| formula | symmetry | case | method | remark | result | expt. |
|---|---|---|---|---|---|---|
| ordered Ta₀.₅Nb₀.₅C | P6̄m2 | at 3 GPa | LDA | - | electronic DOS g(EF) 0.371 states/eV per atom; average Fermi velocity 5.418 10⁵ m/s | - |
| BiSbSe₂Cl₂ | P2₁/m | - | PBE+D3(BJ) | - | electron band mass 0.31 m_0 | - |
| SrPbF4 | R-3m | - | PBE | - | formation energy per atom -3.14 eV atom⁻¹ | - |
| LaYPt₄Ga₄ | P4mm | +1% biaxial strain in the (001) plane | PBE | doubtful | electronic DOS g(EF) 0.632 states/eV per atom | - |
| IrSn₂ | Fm3̄m | at 1 GPa | SevenNet-l3i5 (machine-learned potential) | - | average volume per atom 22.0 A^3/atom | IrSn2 (Fm-3m) at ambient pressure: volume = 21.22 Å³/atom (diffraction) |
| CsScF₄ | I4̄m2 | on the lattice of CsGaF4 | SevenNet-l3i5 (machine-learned potential) | - | GH 6.20 GPa; Young's modulus E in the Hill approximation 16.41 GPa; C11 27.43 GPa; C12 11.60 GPa; C13 10.58 GPa; C33 20.70 GPa | - |
| MgZnAl₄O₈ | F4̄3m | +0.75% biaxial strain in the (001) plane | PBE | - | theoretical band gap Eg 4.24 eV | - |
| Ba₃Ga₃Si₂NbO₁₄ | P321 | - | PBE | - | electron band mass 0.91 m_0 | - |